Simulation summary

Co1 Mn1 P2 [No. 26] by r2SCAN -> net magnetic moment 0.00 μB per atom
S1 Se1 Si1 [No. 14] by r2SCAN -> net magnetic moment 0.00 μB per atom
O3 V1 Y1 [No. 62], (121) slab by r²SCAN+rVV10 -> surface energy 1.70 J/m²
raspite (PbWO4) [No. 14] by r²SCAN+U -> volume 15.2 Å³ per atom [measured: volume = 14.89 Å³/atom (diffraction)]
As3 Cd2 P1 Sn2 [No. 5] by G₀W₀@r²SCAN (with r²SCAN's spin-orbit coupling added) -> theoretical least direct gap by G0W0 with spin-orbit coupling 0.35 eV, theoretical excess of the least direct gap over the band gap by G0W0 with spin-orbit coupling 0.00 eV
Mg2 Ni9 O13 [No. 8] by r2SCAN -> density 5.97 g/cm³, energy above competing phases 74 meV/atom, cohesive energy 4.81 eV/atom, states at Fermi level 0.17 per eV per atom
Fe3 Pd8 [No. 12], (112) slab by r2SCAN -> work function 4.65 eV
Ti3Se [I-4] by r2SCAN -> theoretical band gap 0.00 eV
CrRh5 [Cmmm] by r2SCAN -> largest atomic moment 2.60 μB, magnetisation 0.13 T, size of the spin polarisation at Fermi level 25 %, lead of parallel spins over the best other order 64 meV per magnetic atom
Ge1 Mo2 Ni3 [No. 194], treated as non-magnetic by r2SCAN -> formation energy -0.17 eV per atom
C2 Li1 Mn1 O6 [No. 2] by HSE06 -> net magnetic moment 0.00 μB per atom
Ga1 Ni1 Zr1 [No. 190], temperature: 300 by r2SCAN -> share of the heat-carrying phonons' scattering that is by four-phonon collisions at 300 K by the Boltzmann equation in r2SCAN 4.0 %, free path beyond which half of the heat is carried at 300 K by the Boltzmann equation in r2SCAN 19.5 nm
stannite-type Cu2HgGeTe4 by r²SCAN+rVV10 -> density 6.71 g/cm³, energy above competing phases 1 meV/atom, cohesive energy 3.01 eV/atom [measured: density = 6.783 g/cm³ (stannite, 300 K, X-ray)]
Al2 In1 N3 [No. 36] by G₀W₀@r²SCAN -> least direct gap by G0W0 from r2SCAN 3.96 eV, excess of the least direct gap over the band gap by G0W0 from r2SCAN 0.00 eV
S4 Te1 Zn5 [No. 119] by r2SCAN -> net magnetic moment 0.00 μB per atom
Ga1 P1 S1 Zn1 [No. 160] by mBJ -> theoretical excess of the least direct gap over the band gap in mBJ 0.30 eV
Ca2 Nb1 O4 [No. 55] by r2SCAN -> largest atomic moment 0.41 μB, magnetisation 0.00 T, lead of parallel spins over the best other order -30 meV per magnetic atom
F2 O9 Pb2 Ti4 [No. 12] by r²SCAN+rVV10 -> formation energy -3.02 eV per atom
kagome FeSn by r2SCAN -> shear modulus 52 GPa, Young's modulus 133 GPa
C3 Ti2 V1 [No. 71] by PBEsol+DMFT at 600 K with a fixed double counting, paramagnetic -> paramagnet's gap by DMFT 0.0 eV, mass enhancement by DMFT 1.14, electronic heat capacity coefficient γ by DMFT, per formula unit 5.6 mJ/(mol K²), largest instantaneous local moment along one axis by DMFT 1.72 μB, paramagnet's largest lasting local moment along one axis by DMFT 0.13 μB
In1 S4 Sb1 [No. 82] by HSE06 -> theoretical least direct gap 2.92 eV
Cu3 O8 V2 [No. 2], (001) slab by r2SCAN -> ionization potential 6.81 eV
Cu1 Mn1 O6 Te1 [No. 7] by r2SCAN -> largest atomic moment 2.69 μB, magnetisation 0.25 T, lead of parallel spins over the best other order -28 meV per magnetic atom
C3 Hf2 Mo2 [No. 166] by r2SCAN -> shear modulus 132 GPa, Young's modulus 339 GPa
Ca5O4(OH)2 [P-3m1] by r²SCAN+rVV10 -> bulk modulus 72 GPa
Be2 Ca1 N2 [No. 140] by r2SCAN -> net magnetic moment 0.00 μB per atom
rock-salt NaF [No. 225] by derived from the RPA on a second structure type (on r²SCAN's orbitals) -> absolute RPA energy difference from the zinc-blende form 112 meV per atom
Ag3ZrF7 [Cm] by r2SCAN -> net magnetic moment 0.00 μB per atom
Ba2 Br1 Cu1 O2 [No. 166] by r²SCAN+rVV10 -> shear modulus 15 GPa, Young's modulus 41 GPa
F2 Sr2 Te1 [No. 164], gap: HSE06, wavelength: 589, thickness: 500 by r²SCAN with independent particles and HSE06's gap -> spread of the onset of absorption between polarisations 0.04 eV, absorption coefficient at 589 nm 0.00 per μm, limiting solar efficiency of a film 500 nm thick 1.9 %, electronic permittivity by independent particles 3.78
Fe5 Pd7 [No. 12] by r2SCAN -> bulk modulus 176 GPa
α-NaMnO2 [C2/m] by r2SCAN -> volume 10.7 Å³ per atom [measured: volume = 10.70 Å³/atom (diffraction)]